| formula | space group | case | functional | volume per atom [Å³ per atom] | experiment |
|---|---|---|---|---|---|
| Mg4AlSbTe4 | I-4 | - | r²SCAN+rVV10 | 32.7 | - |
| NaLaTe2 | R-3m | - | r²SCAN+rVV10 | 34.2 | - |
| Cu2SrO4 | Fmmm | - | HSE06 hybrid DFT | 14.1 | - |
| Cs2AgYBr6 | I4/m | - | r²SCAN+rVV10 | 34.6 | - |
| tetragonal zircon BiVO4 | I41/amd | - | r²SCANh | 14.2 | volume 14.63 Å³/atom (diffraction) |
| NbTiB4 | Pmmm | - | DFT-LDA | 8.6 | - |
| iodargyrite (AgI) | - | - | r²SCAN+rVV10 | 34.6 | volume 34.03 Å³/atom (diffraction) |
| GaZr2Sb3 | P-4m2 | - | r2SCAN meta-GGA | 22.6 | - |
| Fe4Al3 | I4/mmm | - | r2SCAN meta-GGA | 12.7 | - |
| NaBC | P63/mmc | - | r2SCAN meta-GGA | 9.4 | - |
| PdLa4O7 | C2/m | - | HSE06 hybrid DFT | 15.4 | volume 15.51 Å³/atom (diffraction) |
| Co2Fe3Ge3 | P6_3/mcm | - | r2SCAN meta-GGA | 12.3 | - |
| Cu5NaS3 | Cmcm | - | r2SCAN meta-GGA | 16.7 | - |
| ZnMo2O7 | P21 | - | r2SCAN meta-GGA | 18.1 | - |
| ZnHfAsN | P4/nmm | - | r2SCAN meta-GGA | 16.1 | - |
| La2TeO6 | P321 | - | r²SCANh | 15.4 | - |
| Rh3ReW2 | P2_1/m | - | r2SCAN meta-GGA | 14.4 | - |
| HfZrAgH3 | P4/nmm | - | r2SCAN meta-GGA | 11.4 | - |
| Ca5Ir2ICl | R3m | - | r2SCAN meta-GGA | 28.9 | - |
| Lu3Ba4HO7Br2 | I4mm | - | HSEsol | 18.6 | - |
| VCuCaO4F | C2/c | - | r2SCAN meta-GGA | 12.5 | - |
| Rb4SiO4 | I-4 | no spin | r2SCAN meta-GGA | 20.8 | - |
| Ca3AsN | Cmcm | - | r2SCAN meta-GGA | 21.8 | Ca3AsN (Pnma): volume 21.54 Å³/atom (diffraction) |
| CdPbBaF6 | P3m1 | - | r²SCAN+U | 16.7 | - |